* SrNi2Cd (space group R-3m, no. 166): DFT-r2SCAN density ρ 6.158 g cm⁻³, mean NN distance 2.618 Å, cell length a 4.376 Å, unit-cell parameter c 15.48 Å, mean distance between the strontium site and the 2 closest atoms 2.848 Å
* CaAu2P4 (space group I4/mmm, no. 139): DFT-r2SCAN V/N 21 Å^3/atom
* MoTe2 (space group P-6m2, no. 187), +2% equibiaxial strain in (0001): MS-B86bl calculated energy gap 0.9 eV; vs expt.: MoTe2 (P63/mmc): band gap = 0.85 eV (ionic gate spectroscopy)
* B27 TiSi, +0.5% equibiaxial strain in (001): DFT-r2SCAN longest Si–X distance (X = first-shell neighbor) 2.757 Å, out-of-plane strain normal to (001) -0.244 %
* WMnNiAl (space group F-43m, no. 216), shear strain of +4.5% between the [001] and [110] directions: DFT-PBEsol frequency of the lowest Γ-point optical mode (negative values denote imaginary frequencies) 165.9 cm^-1
* cristobalite-like GeSe2 (space group I-42d, no. 122): WC directional harmonic mean hole mass ⟨1/mh*⟩⁻¹ 0.368 m0
* Nb (space group Fddd), -0.75% biaxial strain in the (010) plane: DFT-HSE06 near-Fermi-level density of states (DOS, window half-width ≈ 0.2 eV) 0.891 states/eV per atom, average Fermi velocity 6.443 10⁵ m/s, ΔE vs. the undeformed cell 1.462 meV atom⁻¹, mean in-plane stress σ∥ (positive = tensile) -1.810 GPa
* CuSnCl6 (space group R-3, no. 148): DFT-r2SCAN (remark: without LO-TO splitting) ω_max(Γ) 301 cm^-1
* TaW6 (space group R-3m): MACE-MPA-0 (machine-learned potential) B0 356 GPa
* LaYV2O8 (space group I-4, no. 82), -3% equibiaxial strain in (100): DFT-PBEsol (remark: without LO-TO splitting) ω_max(Γ) 852 cm^-1
* ScTlSnBr6 (space group P312, no. 149): r2SCAN+rVV10 directional harmonic mean hole mass ⟨1/mh*⟩⁻¹ 2.049 m0
* MgCd3O4 (space group P-43m, no. 215): DFT-r2SCAN (remark: without LO-TO splitting) ω_max(Γ) 509 cm^-1